DFT results

With HSE06, we obtain for MgCdTeSe (space group R3m) a calculated direct gap Eg^dir of 1.83 eV and a calculated Eg^SOC of 1.53 eV.
Calculations on Nd2Bi2Ti3O12 (space group Aea2, No. 41) with HSE06 (remark: 4f levels left out) yield a calculated direct gap Eg^dir of 3.73 eV and a calculated Eg^SOC of 3.66 eV. Experiment gives Nd2Bi2Ti3O12 (phase not stated) an optical gap of 4.13 eV (film).
Calculations on Sc2Zr3Ir3Cu2Sn2Sb3 (space group R3m, No. 160) with r²SCANh yield a calculated direct gap Eg^dir of 1.69 eV and a volumetric mass density of 9.01 g cm⁻³.
With HSE06, we obtain for Ba4As2Te (space group Pnma, No. 62) a calculated direct gap Eg^dir of 1.69 eV and a calculated Eg^SOC of 1.68 eV.
Calculations on InSbO2F4 (space group P21/c, No. 14) with HSE06 yield a calculated direct gap Eg^dir of 2.59 eV and a calculated Eg^SOC of 2.56 eV.
With HSE06, we obtain for RbCrTe2 (space group R-3m, No. 166) a calculated direct gap Eg^dir of 1.38 eV and a calculated Eg^SOC of 0.49 eV.
Calculations on InSe (space group Pnnm) with HSE06 yield a calculated direct gap Eg^dir of 1.86 eV and a calculated Eg^SOC of 1.26 eV. In experiments on InSe (phase not stated), the band gap is 1.25 eV. In experiments on InSe (rhombohedral, R3m), the smallest direct gap is 1.35 eV.
With r2SCAN, we obtain for danburite (CaSi2B2O8) a calculated direct gap Eg^dir of 6.48 eV.
Calculations on InSb3Te6 (space group P21/m, No. 11) with HSE06+D3 yield a calculated direct gap Eg^dir of 0.52 eV, a calculated Eg^SOC of 0.20 eV, a volumetric mass density of 6.58 g cm⁻³ and an energy relative to competing phases of 90 meV per atom.
Calculations on SrCO3 (space group R3m, No. 160) with r²SCAN+rVV10 yield a calculated direct gap Eg^dir of 5.37 eV.
With HSE06, we obtain for Cs2TiW2TeO12 (space group C2/m, No. 12) a calculated direct gap Eg^dir of 3.99 eV, a volumetric mass density of 6.24 g cm⁻³ and an energy relative to competing phases of -4 meV per atom.
Calculations on MgTa2O6 (space group P42/mnm) with HSE06 yield a calculated direct gap Eg^dir of 4.48 eV. In experiments on it, the optical gap is 4.28 eV (at an unstated temperature, from the absorption edge in transmission, on a single crystal).
Calculations on BaI2 (space group Pnnm) with HSE06 yield a calculated direct gap Eg^dir of 5.00 eV and a volumetric mass density of 3.90 g cm⁻³. In experiments on BaI2 (Pnma), the density is 5.15 g/cm³ (printed as specific gravity).
Calculations on BiCuOS (space group P4/nmm, No. 129) with HSE06 yield a calculated direct gap Eg^dir of 1.62 eV. Measurements on BiCuOS (P4/nmm) find a band gap of 1.07 eV (powder, infrared diffuse reflectance).
Calculations on Na4Sb2O5 (space group P1, No. 1) with HSE06 yield a calculated direct gap Eg^dir of 3.63 eV.
With HSE06, we obtain for InTa4S8 (space group R3m) a calculated direct gap Eg^dir of 0.81 eV.